DFT (PBEsol) run on ScPt2In (P4/mmm), (110) surface, 21.9 Å film finished: density of states within about 0.2 eV of the Fermi level = 0.405 states/eV per atom
r2SCAN+SOC run on Y6AlSb2 (P-62m) finished: density of states within about 0.2 eV of the Fermi level = 1.268 states/eV per atom
HISS run on Sn3In (I4/mmm), (100) facet, 7.0 Å film (remark: doubtful) finished: density of states within about 0.2 eV of the Fermi level = 0.554 states/eV per atom
r2SCAN meta-GGA run on NiCo4Fe (P3m1), (11-20) facet, 6.1 Å film (remark: doubtful: the cells may differ in a second way, such as a distortion that only some of them made, so their differences needn't come from the stated change) finished: density of states within about 0.2 eV of the Fermi level = 0.836 states/eV per atom, spin polarisation near the Fermi level = -61.76 %
DFT (PBEsol) run on cubic chromium nitride (remark: not the ground state) finished: density of states within about 0.2 eV of the Fermi level = 1.243 states/eV per atom, mean Fermi velocity = 2.419 10⁵ m/s, spin polarisation near the Fermi level = 57.29 %, largest spin moment on one atom = 1.849 μB [experiment: ordered moment 2.4 μB (for Cr, in the orthorhombic phase below the Néel point, by neutron diffraction)]
r2SCAN meta-GGA run on YZnGa3, (100) film, about 8 Å thick (remark: doubtful) finished: density of states within about 0.2 eV of the Fermi level = 0.275 states/eV per atom
DFT (PBEsol) run on Ti2GaC (R-3m), (11-20) surface, 9.1 Å film finished: density of states within about 0.2 eV of the Fermi level = 0.706 states/eV per atom
vdW-DF2 run on Au3Ni4 (I4/mmm), (100) facet, 6.9 Å film finished: density of states within about 0.2 eV of the Fermi level = 1.363 states/eV per atom, spin polarisation near the Fermi level = -71.94 %, largest spin moment on one atom = 0.703 μB
v2-sregTM run on Ca3Pt2In3 (P-62m) finished: density of states within about 0.2 eV of the Fermi level = 0.556 states/eV per atom
HISS run on CoIn (P6/mmm), (10-11) surface, 10.4 Å film finished: density of states within about 0.2 eV of the Fermi level = 0.235 states/eV per atom, spin polarisation near the Fermi level = 9.13 %, largest spin moment on one atom = 1.902 μB
DFT (PBEsol) run on SnAs (tin arsenide) (I4mm), (100) facet, 9.9 Å film finished: density of states within about 0.2 eV of the Fermi level = 0.677 states/eV per atom
DFT (PBEsol) run on WV2HfN2 (P4mm), (110) facet, 4.3 Å film finished: density of states within about 0.2 eV of the Fermi level = 0.967 states/eV per atom
vdW-DF-cx run on beta-AlPt, (110) facet, 8.6 Å film finished: density of states within about 0.2 eV of the Fermi level = 0.394 states/eV per atom
DFT (PBEsol) run on CuAg4 (R-3m) finished: density of states within about 0.2 eV of the Fermi level = 0.275 states/eV per atom
r2SCAN meta-GGA run on BiRhCa (Pnma), (010) facet, 7.0 Å film finished: density of states within about 0.2 eV of the Fermi level = 0.687 states/eV per atom
BEEF-vdW run on La3Pt4Ge2 (C2/m), (001) surface, 16.5 Å film finished: density of states within about 0.2 eV of the Fermi level = 0.622 states/eV per atom